Computed values

Q: What does PBE0 give for Cs3NaAu2As2 in Pm?
A: The calculated E_g is 1.9 eV.

As measured, SrTiO3 (I4/mcm) has a band gap of 3.22 eV (perovskite, single crystal, 8 K, photoluminescence).
Task: estimate the HISS result for tetragonal SrTiO3 in I4/mcm.
Answer: calculated largest gap near E_F 4.138 eV and calculated energy separation between the highest filled and lowest empty states 4.138 eV

Task: estimate the HSE06 result for CaCu4Sb2 in P42/mnm.
Answer: density of states within about 0.4 eV of the Fermi energy 0.166 states/eV per atom

Q: What does PET-OMat-S (machine-learned potential) give for CsRbTlSb in Imm2?
A: The Hill shear modulus is 4.44 GPa, the Young's modulus E in the Hill approximation is 11.66 GPa, the Poisson's ratio (Voigt–Reuss–Hill average) is 0.314, the polycrystalline longitudinal sound velocity is 1.814 km s⁻¹, the isotropic aggregate V_S is 0.945 km s⁻¹ and the Θ_D (elastic) is 88.18 K.

Task: estimate the HSE12 result for WCr in Pm-3m.
Answer: density of states within about 0.2 eV of the Fermi energy 0.193 states/eV per atom and Fermi-surface average of v_F 6.889 10⁵ m/s

Task: estimate the vdW-DF result for the (11-20) surface of SrAu6Si in R-3m (10.1 Å film) (remark: doubtful: it includes the strain energy of another functional's geometry).
Answer: E_surf 0.8 J m⁻²

Task: estimate the MS1 result for V_{Ag}^{×} (8-fold site) in SrAg4 in I4/mmm (25-atom cell, Ag-rich growth conditions) (remark: doubtful: it includes the strain energy of another functional's geometry).
Answer: formation enthalpy 0.5 eV

Task: estimate the r2SCAN result for a neutral Ta vacancy (next to 8 Ta) in Ta3Mo in Fm-3m (32-atom cell).
Answer: density of states within about 0.4 eV of the Fermi energy 1.067 states/eV per atom

Task: estimate the HISS result for a (1 0 0)-oriented surface of Cs2PbCl2Br2 in I4/mmm (5.6 Å thick).
Answer: calculated E_g 4.7 eV

Q: What does HSEsol give for the (11-20) surface of Ru2Co3Ni in P3m1 (6.5 Å film) (remark: doubtful: the cells may be in different spin or electronic states, so their differences needn't come from the stated change)?
A: The net spin moment is 1.3 Bohr magnetons per atom.

Task: estimate the HSE06 result for V_{Se}^{×} in Na2FeSe2 in Ibam (30-site supercell, all Δμ = 0 relative to the elemental phases) (remark: not the ground state; doubtful: the cells may differ in a second way, such as a distortion that only some of them made, so their differences needn't come from the stated change).
Answer: formation enthalpy 2.9 eV

Q: What does HSE06 give for the (001) surface of Hf5C4N in I4/m (4.6 Å film)?
A: The density of states within about 0.2 eV of the Fermi energy is 0.185 states/eV per atom.